DFT results

Compound; Symmetry; Case; Theory; Result; experimental value
Li2Ag3Au3; P-6m2, No. 187; -; PBEsol; "lattice constant a 5.618 Å; lattice constant c 4.703 Å"; -
TiPtSi; Pnma, No. 62; -; PBEsol; "lattice constant a 6.300 Å; lattice constant b 3.780 Å; lattice constant c 7.327 Å; density 10.32 g/cm³; mean distance to the nearest neighbour 2.462 Å; shortest distance between two atoms 2.381 Å"; a = 6.335, b = 3.801, c = 7.336 Å (powder XRD, on the paper's own axes)
Al4PAs3; Pmm2, No. 25; (001) biaxial strain, ε_∥ = -2.4%; PBEsol; "lattice constant a 3.889 Å; lattice constant b 7.780 Å; lattice constant c 5.747 Å"; -
Mg2InAl3O8; Cm; -; PBE; "lattice constant a 16.93 Å; lattice constant b 3.204 Å; lattice constant c 5.576 Å; density 4.116 g/cm³; mean distance to the nearest neighbour 1.925 Å; β of the conventional cell 96.69 °"; -
GaInAsSb; R3m, No. 160; carbon incorporated on the arsenic sublattice, site fraction 1/7; PBE; "lattice constant a 4.277 Å; lattice constant c 21.68 Å; mean distance from the doped site to its 4 nearest neighbours 2.139 Å; change in volume per atom -4.864 %"; -
Ag4SSe; Amm2; Sb substituting for S, 1 in 4; PBE; "lattice constant a 8.089 Å; lattice constant b 4.540 Å; lattice constant c 7.940 Å; mean distance from the doped site to its 5 nearest neighbours 2.733 Å; change in volume per atom 2.710 %"; -
BiSbSeTe2; R3m, No. 160; tin incorporated on the antimony sublattice, +2.4% equibiaxial strain parallel to (0001), Sn doping level 25%; PBE+D3(BJ); "lattice constant a 4.346 Å; lattice constant c 28.63 Å; mean distance from the doped site to its 6 nearest neighbours 3.041 Å; change in volume per atom -0.312 %"; -
PtPdSi2; Pmc21; -; PBE; "lattice constant a 3.553 Å; lattice constant b 6.093 Å; lattice constant c 5.642 Å; density 9.725 g/cm³; mean distance to the nearest neighbour 2.451 Å; shortest distance between two atoms 2.434 Å"; -